With r²SCAN, we obtain for AlGa₂Co₃ (P4/mmm) a compression modulus of 175 GPa.
Calculations on Tl3BrF2 (P4mm) with HSEsol yield a calculated Eg of 3.1 eV.
Calculations on AlRuZr (Cmcm) with r²SCAN yield an atomic volume of 17 Å³/atom.
With r²SCAN+rVV10, we obtain for NaKS₂ (P6₃/mmc) an atomic volume of 26 Å³/atom.
Calculations on H₂S₃Cl₃F₃ (P1) with r²SCAN+D4 yield an E_f of -0.8 eV/atom.
With r²SCAN, we obtain for SnCu₄Y (F4̄3m) a calculated Eg of 0.0 eV.
With r²SCAN+rVV10, we obtain for ScNa₃Cl₆ (P4₂/mmc) an atomic volume of 24 Å³/atom.
Calculations on K2Cu3CoS4 (C222) with r²SCAN yield an atomic volume of 19 Å³/atom.
With r²SCAN, we obtain for Al₅Mn₈Ta₃ (Pm3̄m) a magnetization M of 1.3 μB/atom.
With PBE, we obtain for Pt₃Ca₆Ge (P6₃mc) a mass density of 5.94 g/cm3, a signed distance to the hull of all other phases (positive above) of 84 meV atom⁻¹, an E_coh per atom of 3.90 eV/atom and a D(EF) of 0.45 per eV per atom.
With PBE, we obtain for Cs2HgI4 (P21/m) a magnetization M of 0.0 μB/atom.
With r²SCAN, we obtain for AlMn₆B₂ (I4/mcm) a largest local moment of 2.73 Bohr magnetons, a magnetization of 0.00 T, a Fermi-level spin polarization magnitude of 0.0 % and an energy by which FM order is favored over the best competing order of -118 meV per magnetic atom.
With HSE06, we obtain for KB2PO6 (Cc) a calculated Eg of 8.0 eV.
Calculations on murashkoite (iron(III) phosphide) (without spin polarization) with r²SCAN yield an atomic volume of 11 Å³/atom. Experimentally, FeP (Pnma) has a volume of 11.80 Å³/atom (diffraction).
Calculations on Zn₂CaN₂ (P3̄m1) with HSE06 yield a calculated Eg of 1.9 eV. As measured, it has a band gap of 1.9 eV (crystalline Zn2CaN2, powder, 300 K, optical absorption).
Calculations on AgCu3Cl4 (I-42m) with HSEsol yield a calculated Eg of 2.1 eV.